Calculated properties

We ran HSE on Ag2MgMnO4 (P2/m) (-1.5% biaxial strain in the (001) plane) and found that its a is 5.145 Å, its lattice constant b is 2.924 Å, its unit-cell parameter c is 6.417 Å, its density is 6.440 g/cm³, its mean NN distance is 1.957 Å and its smallest first-neighbour distance of silver is 2.076 Å.
We ran HSE on Cs2ScAlF4Cl4 (I4/mmm) and found that its theoretical E_gap is 6.07 eV.
We ran MACE-MPA-0 (machine-learned potential) on Bi2CuGe (I-42d) and found that its average volume per atom is 30.4 Å3/atom.
When AuCo4Sn5 (P4/mmm) is calculated with r²SCAN, the net magnetic moment μ is 0.36 μB/atom.
We ran r²SCAN on AgAlIrTa (F-43m) and found that its average volume per atom is 15.9 Å3/atom.
We ran TM on Rb3ErV2O8 (P-3m1) (+1.2% biaxial strain in the (11-20) plane) (remark: not the ground state) and found that its largest local magnetic moment (spin contribution) is 2.939 μB.
We ran r²SCAN on Pd8SSe7 (P1) and found that its a is 6.729 Å, its lattice constant b is 6.772 Å, its unit-cell parameter c is 6.920 Å, its density is 7.564 g/cm³, its mean NN distance is 2.418 Å and its smallest first-neighbour distance of palladium is 2.341 Å.
We ran optPBE-vdW on BaCuGaPd (R3m) (remark: doubtful) and found that its mean magnitude of the group velocity on the Fermi surface is 5.014 10⁵ m/s.
We ran SevenNet-0 (machine-learned potential) on Au3FeTi4 (P4/mmm) (+1.5% biaxial strain in the (110) plane, other dimensions held) and found that its strain energy is 5.772 meV atom⁻¹ and its average of the two in-plane principal stresses (tension taken as positive) is 3.603 GPa.
We ran PBEsol+DMFT on RhPdO2 (R-3m) (-2.4% uniaxial strain along [0001]) and found that its theoretical E_gap is 0.00 eV. When unstrained RhPdO2 (R-3m) is measured, the band gap is 0 eV (metallic, no gap).
We ran PET-OMat-S (machine-learned potential) on Ca8Rh (Fm-3m) and found that its Voigt–Reuss–Hill shear modulus is 8.55 GPa, its polycrystalline Young's modulus (Hill) is 22.21 GPa, its single-crystal elastic constant C11 is 25.06 GPa, its single-crystal elastic constant C12 is 15.07 GPa, its single-crystal elastic constant C44 is 12.25 GPa and its Hill-averaged Poisson ratio is 0.299.
When SnTmZn (P63/mmc) is calculated with HSE, the theoretical E_gap is 0.00 eV.